DFT results

Within PET-OMat-S (machine-learned potential), YNiPdAl3 (space group P63/mmc) is found to have a shear modulus (VRH average) of 63.14 GPa, a modulus of elasticity (Hill average) of 159.2 GPa, an elastic stiffness c11 of 177.3 GPa, an elastic stiffness c12 of 60.04 GPa, an elastic stiffness c13 of 78.23 GPa and an elastic stiffness c33 of 218.2 GPa. MnNiF4 (space group Cmmm) was studied in PET-OMat-S (machine-learned potential), where its shear modulus (VRH average) equals 35.39 GPa and its modulus of elasticity (Hill average) equals 94.34 GPa. As measured, Ge (Fd-3m) has a shear modulus of 55.3 GPa, a Poisson's ratio of 0.207 (isotropic average of measured elastic constants), a microindentation hardness of 800 kgf/mm² (single crystal) and a longitudinal speed of sound of 5400 m/s. As measured, Ge (diamond, Fd-3m) has a Young's modulus of 136 GPa (isotropic polycrystal average). Within PET-MAD-S 1.6 (machine-learned potential), 2H-Ge is found to have a shear modulus (VRH average) of 38.00 GPa, a modulus of elasticity (Hill average) of 94.04 GPa, a ΔE (vs. P43212 phase) of -183.6 meV/atom, a polycrystalline Poisson's ratio ν (Hill average) of 0.237, an empirical-model Hv of 5.739 GPa and a vL (polycrystal) of 4.590 km/s. Within PET-MAD-S 1.6 (machine-learned potential), TaWMo4P6 (space group Pmm2) is found to have a shear modulus (VRH average) of 125.6 GPa and a modulus of elasticity (Hill average) of 310.7 GPa.